Computed values

compound  space group  system  theory  result  experiment
monoclinic Sr4CdHgAs4  Cm  -1% (001) biaxial strain  HSE06 hybrid DFT  lattice parameter a 16.79 angstrom; b-axis lattice constant 4.418 angstrom; c-axis lattice parameter 7.741 angstrom; theoretical density 5.571 g/cm3; average nearest-neighbor distance ⟨dNN⟩ 2.876 angstrom; shortest center-to-vertex distance in the Cd coordination polyhedron 2.681 angstrom  -
chalcopyrite CuInSe2  -  -1.6% uniaxial strain parallel to [110]  r2SCAN meta-GGA  lattice parameter a 5.757 angstrom; c-axis lattice parameter 11.79 angstrom; theoretical density 5.716 g/cm3; average nearest-neighbor distance ⟨dNN⟩ 2.466 angstrom; shortest center-to-vertex distance in the Cu coordination polyhedron 2.416 angstrom; maximum first-shell bond length around copper 2.419 angstrom  unstrained CuInSe2 (I-42d): density 5.65 g/cm³ (298 K); unstrained CuInSe2 (chalcopyrite, I-42d): a = 5.785, c = 11.56 Å (298 K)
orthorhombic Ba4SSe3  Cmmm  -  r2SCAN meta-GGA  lattice parameter a 9.324 angstrom; b-axis lattice constant 13.18 angstrom; c-axis lattice parameter 4.661 angstrom; theoretical density 4.743 g/cm3; average nearest-neighbor distance ⟨dNN⟩ 3.278 angstrom  -
tetragonal NiAu3  I4/mmm  -  r2SCAN meta-GGA  lattice parameter a 4.008 angstrom; c-axis lattice parameter 7.867 angstrom; theoretical density 17.07 g/cm3; average nearest-neighbor distance ⟨dNN⟩ 2.808 angstrom  -
O1-NiO2  P-3m1  -0.75% uniaxial strain along [1-100]  r2SCAN+D3(BJ)  lattice parameter a 2.766 angstrom; c-axis lattice parameter 4.361 angstrom; theoretical density 5.188 g/cm3; average nearest-neighbor distance ⟨dNN⟩ 1.856 angstrom; shortest center-to-vertex distance in the O coordination polyhedron 1.856 angstrom; maximum first-shell bond length around oxygen 1.861 angstrom  -
tetragonal Ta4N3  I4/mmm  +0.8% uniaxial strain parallel to [001]  r2SCAN meta-GGA  lattice parameter a 4.374 angstrom; c-axis lattice parameter 8.646 angstrom; theoretical density 15.38 g/cm3; average nearest-neighbor distance ⟨dNN⟩ 2.174 angstrom; shortest center-to-vertex distance in the Ta coordination polyhedron 2.161 angstrom; maximum first-shell bond length around tantalum 2.320 angstrom  -
Cd5S2Se3  R3m  -1% biaxial strain in the (0001) plane  HSE06 hybrid DFT  lattice parameter a 4.226 angstrom; c-axis lattice parameter 52.81 angstrom; theoretical density 5.264 g/cm3; average nearest-neighbor distance ⟨dNN⟩ 2.590 angstrom; shortest center-to-vertex distance in the Cd coordination polyhedron 2.544 angstrom; maximum first-shell bond length around cadmium 2.657 angstrom  -
tetragonal CsRbBr2F2  I4mm  -  r2SCAN meta-GGA  lattice parameter a 4.179 angstrom; c-axis lattice parameter 19.90 angstrom; theoretical density 3.978 g/cm3; average nearest-neighbor distance ⟨dNN⟩ 2.574 angstrom; shortest center-to-vertex distance in the Br coordination polyhedron 2.364 angstrom; maximum first-shell bond length around bromine 2.663 angstrom  -
tetragonal KBe4As3  P4/mmm  -  r2SCAN meta-GGA  lattice parameter a 3.767 angstrom; c-axis lattice parameter 9.827 angstrom; theoretical density 3.571 g/cm3; average nearest-neighbor distance ⟨dNN⟩ 2.420 angstrom  -
cubic Mn8N  Fm-3m  -  r2SCAN meta-GGA  lattice parameter a 7.906 angstrom; theoretical density 6.095 g/cm3; average nearest-neighbor distance ⟨dNN⟩ 2.179 angstrom  -
hexagonal ScNi2Al  P63/mmc  -  r2SCAN meta-GGA  lattice parameter a 4.058 angstrom; c-axis lattice parameter 8.063 angstrom; theoretical density 5.469 g/cm3; average nearest-neighbor distance ⟨dNN⟩ 2.492 angstrom  -
orthorhombic BaCu2GeSe4  I222  -1.5% (001) biaxial strain  r2SCAN meta-GGA  lattice parameter a 6.430 angstrom; b-axis lattice constant 7.551 angstrom; c-axis lattice parameter 8.477 angstrom; theoretical density 5.269 g/cm3; average nearest-neighbor distance ⟨dNN⟩ 2.437 angstrom; shortest center-to-vertex distance in the Ge coordination polyhedron 2.372 angstrom  unstrained BaCu2GeSe4 (trigonal, P31): density 5.451 g/cm³ (from X-ray cell)
tetragonal HfTaNbC3  I4mm  -  r2SCAN meta-GGA  lattice parameter a 3.200 angstrom; c-axis lattice parameter 13.55 angstrom; theoretical density 11.69 g/cm3; average nearest-neighbor distance ⟨dNN⟩ 2.236 angstrom  -
trigonal PtSSe  P3m1  under 2 GPa  r2SCAN+D3(BJ)  lattice parameter a 3.641 angstrom; c-axis lattice parameter 19.42 angstrom; theoretical density 9.119 g/cm3; average nearest-neighbor distance ⟨dNN⟩ 2.441 angstrom; shortest center-to-vertex distance in the S coordination polyhedron 2.405 angstrom; maximum first-shell bond length around sulfur 2.415 angstrom  -
BaMgAg2V2O8  P-3  +1.5% uniaxial strain along [1-100]  HSE06 hybrid DFT  lattice parameter a 5.573 angstrom; c-axis lattice parameter 7.232 angstrom; theoretical density 5.238 g/cm3; average nearest-neighbor distance ⟨dNN⟩ 1.902 angstrom; shortest center-to-vertex distance in the V coordination polyhedron 1.661 angstrom; maximum first-shell bond length around vanadium 1.722 angstrom  -
Ta3In  P4/mmm  -  r2SCAN meta-GGA  lattice parameter a 3.431 angstrom; c-axis lattice parameter 6.357 angstrom; theoretical density 14.59 g/cm3; average nearest-neighbor distance ⟨dNN⟩ 2.868 angstrom; shortest center-to-vertex distance in the Ta coordination polyhedron 2.834 angstrom; maximum first-shell bond length around tantalum 3.431 angstrom  -
orthorhombic Nb4Au  Fmmm  -  r2SCAN meta-GGA  lattice parameter a 3.441 angstrom; b-axis lattice constant 4.403 angstrom; c-axis lattice parameter 23.46 angstrom; theoretical density 10.62 g/cm3; average nearest-neighbor distance ⟨dNN⟩ 2.794 angstrom  -
tetragonal CdHgC4N4Se4  I-4  -  r2SCAN meta-GGA  lattice parameter a 11.78 angstrom; theoretical density 3.786 g/cm3; average nearest-neighbor distance ⟨dNN⟩ 1.527 angstrom; mean nearest-neighbour distance of Se 1.796 angstrom  a = 11.658 Å (X-ray diffraction)
In2PBi  I-42d  -  r2SCAN meta-GGA  lattice parameter a 6.341 angstrom; c-axis lattice parameter 12.50 angstrom; theoretical density 6.207 g/cm3; average nearest-neighbor distance ⟨dNN⟩ 2.663 angstrom  -
trigonal SnGe7C4  P3m1  -  r2SCAN meta-GGA  lattice parameter a 3.522 angstrom; c-axis lattice parameter 17.82 angstrom; theoretical density 5.856 g/cm3; average nearest-neighbor distance ⟨dNN⟩ 2.089 angstrom; shortest center-to-vertex distance in the Ge coordination polyhedron 1.969 angstrom; maximum first-shell bond length around germanium 2.446 angstrom  -
orthorhombic Sn2GeSi5  Pmm2  -  r2SCAN meta-GGA  lattice parameter a 4.045 angstrom; b-axis lattice constant 8.128 angstrom; c-axis lattice parameter 5.775 angstrom; theoretical density 3.939 g/cm3; average nearest-neighbor distance ⟨dNN⟩ 2.426 angstrom; average distance between Sn and its 4 nearest neighbours 2.594 angstrom  -
orthorhombic Mn2AlSi  Immm  -  DFT (PBEsol)  lattice parameter a 3.727 angstrom; b-axis lattice constant 3.730 angstrom; c-axis lattice parameter 6.823 angstrom; theoretical density 5.775 g/cm3; average nearest-neighbor distance ⟨dNN⟩ 2.526 angstrom; average distance between Al and its 12 nearest neighbours 2.563 angstrom  -
Mo3S3Se2Te  Cm  -1.5% biaxial strain in the (001) plane  r2SCAN+D3(BJ)  lattice parameter a 16.68 angstrom; b-axis lattice constant 3.226 angstrom; c-axis lattice parameter 6.835 angstrom; theoretical density 6.285 g/cm3; average nearest-neighbor distance ⟨dNN⟩ 2.450 angstrom; shortest center-to-vertex distance in the S coordination polyhedron 2.384 angstrom  -
Sc2Te3  C2/c  -  r2SCAN meta-GGA  lattice parameter a 7.253 angstrom; b-axis lattice constant 12.43 angstrom; c-axis lattice parameter 7.135 angstrom; theoretical density 5.180 g/cm3; average nearest-neighbor distance ⟨dNN⟩ 2.899 angstrom; conventional unit cell angle β 109.6 °  Sc2Te3 (hexagonal): density 5.29 g/cm³ (298 K)
orthorhombic AgAlS2  Pna21  -  r2SCAN meta-GGA  lattice parameter a 6.597 angstrom; b-axis lattice constant 8.006 angstrom; c-axis lattice parameter 6.456 angstrom; theoretical density 3.876 g/cm3; average nearest-neighbor distance ⟨dNN⟩ 2.324 angstrom; shortest center-to-vertex distance in the S coordination polyhedron 2.249 angstrom  AgAlS2 (chalcopyrite, I-42d): density 3.93 g/cm³ (298 K)
monoclinic Pd4InGaAl4  C2/m  under 6 GPa  r2SCAN meta-GGA  lattice parameter a 12.62 angstrom; b-axis lattice constant 4.242 angstrom; c-axis lattice parameter 7.390 angstrom; theoretical density 7.430 g/cm3; average nearest-neighbor distance ⟨dNN⟩ 2.485 angstrom; shortest center-to-vertex distance in the Al coordination polyhedron 2.455 angstrom  -
Y2HfN3  I4/mmm  -  r2SCAN meta-GGA  lattice parameter a 3.371 angstrom; c-axis lattice parameter 14.23 angstrom; theoretical density 8.181 g/cm3; average nearest-neighbor distance ⟨dNN⟩ 2.291 angstrom  -
Ga2B2P3Sb  R3m  -  DFT (PBEsol)  lattice parameter a 3.646 angstrom; c-axis lattice parameter 36.14 angstrom; theoretical density 4.500 g/cm3; average nearest-neighbor distance ⟨dNN⟩ 2.113 angstrom  -
rhombohedral La2O3  R-3  -  r2SCAN meta-GGA  lattice parameter a 6.272 angstrom; c-axis lattice parameter 16.63 angstrom; theoretical density 5.730 g/cm3; average nearest-neighbor distance ⟨dNN⟩ 2.385 angstrom  La2O3 (hexagonal, P-3m1): density 6.51 g/cm³ (X-ray)
monoclinic In6P4SbAs  Cm  +1.5% (010) biaxial strain  r2SCAN meta-GGA  lattice parameter a 22.55 angstrom; b-axis lattice constant 4.235 angstrom; c-axis lattice parameter 7.522 angstrom; theoretical density 4.949 g/cm3; average nearest-neighbor distance ⟨dNN⟩ 2.604 angstrom; shortest center-to-vertex distance in the Sb coordination polyhedron 2.751 angstrom  -
hexagonal Hf2GeN  P63/mmc  -2.4% (0001) biaxial strain  r2SCAN meta-GGA  lattice parameter a 3.167 angstrom; c-axis lattice parameter 13.67 angstrom; theoretical density 12.41 g/cm3; average nearest-neighbor distance ⟨dNN⟩ 2.378 angstrom; shortest center-to-vertex distance in the Hf coordination polyhedron 2.234 angstrom; maximum first-shell bond length around hafnium 2.234 angstrom  -
tetragonal HfTe  P4/nmm  -  r2SCAN+D3(BJ)  lattice parameter a 3.701 angstrom; c-axis lattice parameter 7.198 angstrom; theoretical density 10.31 g/cm3; average nearest-neighbor distance ⟨dNN⟩ 2.926 angstrom; average distance between Te and its 5 nearest neighbours 2.947 angstrom  -